derived from G0W0@HSE06 run on KN3H2 in Cmme, start: HSE06 finished: G0W0 correction to the HSE06 band gap = 2.98 eV
r2SCAN+rVV10 run on CaTiFe3P3 in P4/nmm, no spin finished: ρ = 5.36 g cm⁻³, cohesion energy = 4.82 eV/atom, D(E_F) = 0.60 per eV per atom
r2SCAN run on NiW2C2 in I4/mmm finished: G = 132 GPa, Young's modulus = 342 GPa
r2SCAN run on TiWC2 in P63/mmc finished: B_0 = 333 GPa
HSE06 run on Rb3OCl in R-3c finished: calculated bandgap energy = 1.82 eV
r2SCAN run on RhNaP in P4/nmm, NM calculation finished: ρ = 4.96 g cm⁻³, cohesion energy = 3.99 eV/atom, D(E_F) = 0.66 per eV per atom
r2SCAN run on RuCo2GdB2 in Cmmm finished: volume per atom = 11.7 A^3/atom
PBE0 run on VTiF6 in Fm-3m finished: volume per atom = 15.1 A^3/atom
PBE run on Tm2BeSiO6 in P21/c finished: ΔH_f = -3.04 eV/atom
r2SCAN run on actinium oxychloride (AcOCl) in P4/nmm finished: volume per atom = 21.6 A^3/atom [lab value: volume = 21.31 Å³/atom (diffraction)]
PBE run on InAgLi2 in F-43m finished: calculated bandgap energy = 0.00 eV
PBE run on tantalum monoxide (TaO) in Pm-3m, NM calculation finished: ρ = 12.93 g cm⁻³, cohesion energy = 7.59 eV/atom, D(E_F) = 0.30 per eV per atom
HSE06 run on potassium cyanamide (K2CN2) in C2/m finished: calculated E_g (direct) = 4.61 eV
r2SCAN run on Ni3Sc3SiAs2 in P-62m finished: ρ = 6.06 g cm⁻³, energy above the lowest-energy combination of other phases = 57 meV per atom, cohesion energy = 5.08 eV/atom, D(E_F) = 0.48 per eV per atom
r2SCAN run on TaHfN2 in R-3m finished: total magnetic moment per atom = 0.00 Bohr magnetons per atom
r2SCAN run on WMnSr2O6 in C2/c finished: total magnetic moment per atom = 0.00 Bohr magnetons per atom